DFT results

r²SCAN run on WSiC2 in P3m1 finished: lattice constant a = 3.094 Å, lattice constant c = 16.69 Å
PBEsol run on WCr₂P₃ in P6̄m2 finished: lattice constant a = 3.114 Å, lattice constant c = 9.090 Å, density = 8.284 g/cm³, mean distance to the nearest neighbour = 2.328 Å, shortest distance between two atoms = 2.303 Å
PBE+D3(BJ) run on ZrTiS2Se2 in P3m1, under -3% of biaxial strain in the (0001) plane finished: lattice constant a = 3.456 Å, lattice constant c = 11.77 Å
PBEsol run on ZrSnSe4, sheet finished: lattice constant a = 3.714 Å, lattice constant b = 6.686 Å, mean distance to the nearest neighbour = 2.685 Å, height between the outermost atoms = 3.200 Å, mean distance from Zr to its 6 nearest neighbours = 2.688 Å
PBE run on Li₂CdGeO₄ in C222₁ finished: lattice constant a = 7.688 Å, lattice constant b = 8.203 Å, lattice constant c = 6.532 Å, density = 4.239 g/cm³, mean distance to the nearest neighbour = 1.883 Å, mean distance from Ge to its 4 nearest neighbours = 1.787 Å
r2SCAN+D3(BJ) run on Pt₃TeSe₅ in P3m1 finished: lattice constant a = 3.790 Å, lattice constant c = 15.50 Å
r²SCAN run on ordered Ge₀.₅SiSn₀.₅C in P3m1 finished: lattice constant a = 3.502 Å, lattice constant c = 17.61 Å
PBEsol run on TaCo₂Cu in P3m1 finished: lattice constant a = 2.654 Å, lattice constant c = 8.375 Å, density = 11.78 g/cm³, mean distance to the nearest neighbour = 2.491 Å, shortest distance between two atoms = 2.394 Å
PBEsol run on MgZn₂O₃ in Cm finished: lattice constant a = 11.78 Å, lattice constant b = 3.259 Å, lattice constant c = 7.643 Å, β of the conventional cell = 104.1 °
PBE run on ordered MgGe₀.₅Si₀.₅O₃ in R3, Fe_Ge, 1 out of 4 finished: lattice constant a = 4.896 Å, lattice constant c = 13.75 Å, mean distance from the doped site to its 6 nearest neighbours = 1.909 Å, change in volume per atom = -0.376 %
PBE run on B2 CoFe in Pm3̄m finished: lattice constant a = 2.851 Å, density = 8.225 g/cm³, mean distance to the nearest neighbour = 2.469 Å, shortest distance between two atoms = 2.469 Å; vs observed: a = 2.85 Å (simple cubic), density 8.2 g/cm³ (wairauite)
PBE run on LiInTe₂ in P3m1 finished: lattice constant a = 4.572 Å, lattice constant c = 7.472 Å, density = 4.629 g/cm³, mean distance to the nearest neighbour = 2.754 Å, shortest distance between two atoms = 2.685 Å; vs observed: LiInTe2 (tetragonal, I-42d): density 4.87 g/cm³
PBEsol run on FeB-type TiSi in Pnma finished: lattice constant a = 6.454 Å, lattice constant b = 3.621 Å, lattice constant c = 4.964 Å, density = 4.349 g/cm³, mean distance to the nearest neighbour = 2.467 Å, shortest distance between two atoms = 2.391 Å; vs observed: a = 6.55, b = 3.64, c = 4.99 Å (published cell of synthetic TiSi, on the paper's own axes), density 4.34 g/cm³ (orthorhombic, printed as specific gravity)
r²SCAN run on ordered Hf₀.₂₅Zr₀.₂₅Ti₀.₅O₂ in Imm2, Al_Ti (site 2 of 2), doped with 16.7% aluminum finished: lattice constant a = 6.666 Å, lattice constant b = 6.663 Å, lattice constant c = 6.187 Å, mean distance from the doped site to its 6 nearest neighbours = 1.951 Å, change in volume per atom = -0.778 %
r²SCAN run on δ-WN in P-6m2, O substituting for N, 1 in 18 finished: lattice constant a = 2.858 Å, lattice constant c = 2.937 Å, mean distance from the doped site to its 6 nearest neighbours = 2.332 Å, change in volume per atom = 1.337 %
PBE run on β-Si₃N₄, S_N (site 2 of 2), 1 out of 24 finished: lattice constant a = 7.732 Å, lattice constant c = 2.958 Å, mean distance from the doped site to its 3 nearest neighbours = 2.156 Å, change in volume per atom = 3.014 %
r²SCAN run on Sn₄As₃ in R3̄m finished: lattice constant a = 4.110 Å, lattice constant c = 36.43 Å; vs observed: a = 4.09, c = 36.06 Å (laitakarite type)
PBE run on ordered Cd₀.₅Mg₀.₅S in P3m1 finished: lattice constant a = 4.123 Å, lattice constant c = 6.671 Å
r²SCAN run on YBiO₄ in I4₁/amd, Ba_Y, 1 out of 4 finished: lattice constant a = 7.472 Å, lattice constant c = 7.102 Å, mean distance from the doped site to its 8 nearest neighbours = 2.609 Å, change in volume per atom = 5.971 %
PBEsol run on LaAlTe₃ in I4̄m2 finished: lattice constant a = 4.395 Å, lattice constant c = 18.71 Å
r²SCAN run on Co₃S₄ in I4₁/amd finished: lattice constant a = 6.540 Å, lattice constant c = 9.258 Å
r²SCAN run on ThSc₃As₄ in Pm3̄m, Sn_As (next to 6 Sc), doped with 25% tin finished: lattice constant a = 5.775 Å, mean distance from the doped site to its 6 nearest neighbours = 2.887 Å, change in volume per atom = 5.114 %
PBE run on PtNi3 in C2/m finished: lattice constant a = 8.950 Å, lattice constant b = 5.167 Å, lattice constant c = 4.468 Å, density = 12.62 g/cm³, mean distance to the nearest neighbour = 2.538 Å, β of the conventional cell = 108.9 °
r²SCAN run on Na₂PdC₂ in P3̄m1 finished: lattice constant a = 4.432 Å, lattice constant c = 5.251 Å; vs observed: a = 4.464 Å (powder diffraction)
PBE run on YbBiSb in Amm2, Ge_Sb (next to 4 Bi, 2 Sb and 6 Yb), 1 out of 12 finished: lattice constant a = 4.493 Å, lattice constant b = 4.576 Å, lattice constant c = 16.72 Å, mean distance from the doped site to its 12 nearest neighbours = 3.444 Å, change in volume per atom = -0.755 %
PBEsol run on Sc₂AlN₃ in Cmc2₁ finished: lattice constant a = 10.65 Å, lattice constant b = 6.136 Å, lattice constant c = 4.452 Å, density = 3.629 g/cm³, mean distance to the nearest neighbour = 1.964 Å, mean distance from Al to its 4 nearest neighbours = 1.945 Å
PBEsol run on TaZrCN in P4/mmm finished: lattice constant a = 3.168 Å, lattice constant c = 4.529 Å, density = 10.90 g/cm³, mean distance to the nearest neighbour = 2.240 Å, shortest distance between two atoms = 2.240 Å
PBE run on In5AlN6 in P3m1 finished: lattice constant a = 3.504 Å, lattice constant c = 17.11 Å
r²SCAN run on NaSnSb in P63mc, Se substituting for Sb, 1 in 8 finished: lattice constant a = 4.315 Å, lattice constant c = 11.71 Å, mean distance from the doped site to its 7 nearest neighbours = 3.101 Å, change in volume per atom = -1.032 %
PBEsol run on Tl₃VSe₄ in I4̄3m, As_Se, 1 out of 16 finished: lattice constant a = 7.633 Å, mean distance from the doped site to its nearest neighbour = 2.363 Å, change in volume per atom = -1.027 %
PBE run on CoCl₂ in I4̄2d, In_Co, 1 out of 10 finished: lattice constant a = 5.888 Å, lattice constant c = 10.10 Å, mean distance from the doped site to its 4 nearest neighbours = 2.498 Å, change in volume per atom = 4.958 %
PBEsol run on Hg6SeTe5 in Cm finished: lattice constant a = 7.894 Å, lattice constant b = 13.67 Å, lattice constant c = 7.905 Å, density = 7.927 g/cm³, mean distance to the nearest neighbour = 2.754 Å, β of the conventional cell = 109.5 °